DFT results

crystal & symmetry & case & experiment & functional & remark & result \\
\hline
PtCu intermetallic & #194 & - & - & DFT-LDA & doubtful: it includes the strain energy of another functional's geometry & formation energy from the elements 0.4 eV/atom \\
TiMoN$_2$ (titanium molybdenum nitride) & #187 & - & - & DFT (PBEsol) & - & a-axis lattice constant 2.839 Å; unit-cell edge length c 5.524 Å; crystallographic density D$_x$ 7.399 g/cm3; average distance from each atom to its closest neighbor 2.135 Å \\
SrGaSiH & P3m1 & - & - & DFT (PBEsol) & - & C$_{33}$ 65.65 GPa; C$_{44}$ 44.25 GPa; VRH Poisson's ratio 0.179; longitudinal acoustic velocity (polycrystalline average) 5.195 km s⁻¹; transverse elastic wave velocity in the polycrystal 3.248 km s⁻¹; Debye temperature from elastic constants 406.0 K \\
V3NbN4 & P4/mmm & - & - & DFT (PBE) & doubtful: it includes the strain energy of another functional's geometry & formation energy from the elements -1.0 eV/atom \\
Ti$_3$Sb (titanium antimonide) & #194 & - & - & DFT (PBEsol) & - & formation energy from the elements -0.4 eV/atom \\
B2 MgY & - & +0.8% uniaxial deformation along [110] & - & DFT (PBEsol) & without LO-TO splitting & highest phonon wavenumber at q = 0 (without LO–TO splitting) 230 cm-1 \\
CdSnS2 & R3m & - & - & DFT (PBEsol) & without LO-TO splitting & highest phonon wavenumber at q = 0 (without LO–TO splitting) 279 cm-1 \\
Bi2 Cl1 O4 Y1 & #123 & - & volume 16.46 Å³/atom (diffraction) & DFT (PBE) & - & volume per atom 17 Å3/atom \\